Calculated properties

Compound & Space group & Case & expt. & Method & Remark & Result \\
\hline
Sn2Si & Imma & -0.5% uniaxial strain along [010] & - & PET-MAD-S 1.6 (machine-learned potential) & - & volume per atom 29.6 A^3/atom \\
TaS2 & - & sheet, +4% biaxial strain in its plane & - & r²SCAN & - & electronic DOS in a window of about ±0.2 eV centered on the Fermi energy 0.836 states/eV per atom; E_strain 51.28 meV per atom; avg. in-plane σ2D (tension > 0) 5.849 N/m \\
Hg2SnS3 & P-3m1, #164 & - & - & r²SCAN & without LO-TO splitting & ω_max(Γ) 205 cm⁻¹ \\
Sn2PtS5Se & Cm, #8 & - & - & SevenNet-0+D3(BJ) (machine-learned potential) & - & modulus of rigidity (Hill average) 18.50 GPa; E_Hill 48.62 GPa; Poisson's ratio (Voigt–Reuss–Hill average) 0.314 \\
Mg3SSeTe & Imm2, #44 & - & - & LAK & - & electron effective mass 0.29 m0 \\
Ge3Si2C7 & Cm & +2.4% biaxial strain in the (100) plane, other dimensions held & - & GGA-PBE & - & electronic DOS in a window of about ±0.4 eV centered on the Fermi energy 0.179 states/eV per atom; E_strain 14.51 meV per atom; mean in-plane stress σ∥ (positive = tensile) 8.211 GPa \\
Hf2ZrTiSi4 & Pm, #6 & biaxially strained by +1.5% in the (100) plane & - & PET-OMAD-S (machine-learned potential) & - & E_strain 6.821 meV per atom; mean in-plane stress σ∥ (positive = tensile) 4.323 GPa \\
KFe2S6 & Fd-3m & - & - & RPBE & not the ground state & electronic DOS in a window of about ±0.4 eV centered on the Fermi energy 0.783 states/eV per atom; spin polarization around the Fermi energy -31.93 %; max. atomic spin moment ms 1.792 μ_B \\
FeCo2NiB2 & Cm, #8 & biaxially strained by -1% in the (010) plane & - & GGA-PBEsol & - & electronic DOS in a window of about ±0.2 eV centered on the Fermi energy 1.017 states/eV per atom; spin polarization around the Fermi energy -44.54 %; max. atomic spin moment ms 1.806 μ_B; E_strain 2.153 meV per atom; mean in-plane stress σ∥ (positive = tensile) -4.377 GPa \\
rhombohedral Al4C3 & R-3m, #166 & - & band gap 2.0 eV (approximate value) & DFT-LDA & - & calculated Eg 1.31 eV \\
SnGeSi4 & Imm2 & +1.5% biaxial strain in the (001) plane, other dimensions held & - & HSE06@PBE & - & calculated lowest direct band-gap energy E_dir 0.824 eV \\
Hf4Ti3C3N4 & I4mm, #107 & - & - & PET-OMat-S (machine-learned potential) & without LO-TO splitting & ω_max(Γ) 625 cm⁻¹ \\
Z phase (NbCrN) & - & biaxially strained by -1.5% in the (001) plane & unstrained NbCrN (P4/nmm): volume 11.36 Å³/atom (diffraction) & GGA-PBE & - & volume per atom 11.0 A^3/atom \\
TiFeCoPt & P4mm & +3% uniaxial strain along [110] & - & GGA-PBE & - & a 3.186 Å; c-axis lattice parameter 5.453 Å; ρ_calc 10.73 g cm⁻³; mean nearest-neighbour distance 2.514 Å; minimum first-shell distance around Ti 2.514 Å; maximum first-shell bond length around titanium 2.704 Å \\
PdPt3SiGe3 & Pm, #6 & - & - & r²SCAN & - & electronic DOS in a window of about ±0.2 eV centered on the Fermi energy 0.230 states/eV per atom \\
ZrGeO4 & I-4m2 & - & ZrGeO4 (I41/a): bulk modulus 238 GPa & rigid-ion Morse (force field) & doubtful: it relaxed to a cell whose proportions differ from the given one's by over 8% & K0 217 GPa \\
CsCdF2I & Pmmm, #47 & - & - & PBE+D3(BJ) & - & electron effective mass 0.36 m0 \\
ZrSnTe4 & - & nanosheet & - & MS2 & - & electronic DOS in a window of about ±0.2 eV centered on the Fermi energy 0.273 states/eV per atom \\
AuSbS2 & P4mm, #99 & uniaxial strain ε = +2.4% along [110] & - & revPBE+D3(BJ) & - & calculated Eg 0.00 eV \\
Co2PtPd & Cmmm, #65 & - & - & GGA-PBE & - & volume per atom 13.4 A^3/atom \\
TmLi2In & Fm-3m, #225 & - & - & GGA-PBEsol & - & electronic DOS in a window of about ±0.2 eV centered on the Fermi energy 2.491 states/eV per atom; ⟨vF⟩ 0.913 10⁵ m/s; spin polarization around the Fermi energy -84.75 %; max. atomic spin moment ms 1.356 μ_B \\
HfTiO4 & P-4m2, #115 & - & - & SCAN & - & volume per atom 10.3 A^3/atom \\
LiGaSSe & - & nanosheet & - & DFT-LDA & doubtful: the cell's symmetry or starting geometry may have kept it from a lower structure & electronic DOS in a window of about ±0.2 eV centered on the Fermi energy 1.316 states/eV per atom \\
Sc2HfSiO7 & Cm, #8 & - & - & GGA-PBEsol & - & volume per atom 12.9 A^3/atom \\
LiAsF6 & R-3, #148 & - & - & GGA-PBEsol & - & minimum optical phonon frequency ω_min at the Γ point (imaginary modes negative) 90.32 cm⁻¹; average ε∞ 2.059; directionally averaged long-wavelength refractive index 1.435; birefringence n∥ − n⊥ relative to the optic axis 0.002 \\
Bi3SbTe6 & R3m, #160 & biaxially strained by +1% in the (0001) plane & - & PBE+D3(BJ) & - & a 4.402 Å; c-axis lattice parameter 59.65 Å; ρ_calc 7.536 g cm⁻³; mean nearest-neighbour distance 3.093 Å; minimum first-shell distance around Te 3.028 Å; maximum first-shell bond length around tellurium 3.247 Å \\
MnCo2Cr2O8 & C2/m, #12 & - & - & r²SCAN & - & net spin moment 0.08 Bohr magnetons per atom \\
HfVS4 & P21/c & - & - & GGA-PBEsol & - & ρ_calc 5.317 g cm⁻³; mean nearest-neighbour distance 2.351 Å; a 6.404 Å; lattice constant b 6.087 Å; c-axis lattice parameter 6.323 Å; ∠(a, c) of the conventional cell 115.0 degrees \\
h-ZrRuP & - & - & - & PET-OMat-S (machine-learned potential) & - & volume per atom 15.3 A^3/atom \\
TaNbAsP & Imm2, #44 & uniaxial strain ε = +0.8% along [010] & - & GGA-PBEsol & - & volume per atom 16.3 A^3/atom \\
In8Se5S3 & Cm & - & - & HSE06@PBE & - & calculated Eg 1.25 eV \\
W2C & P-31m & - & W2C (orthorhombic, Pbcn): band gap 0 eV (metallic, no gap) & r2SCAN+SOC & - & calculated Eg 0.00 eV \\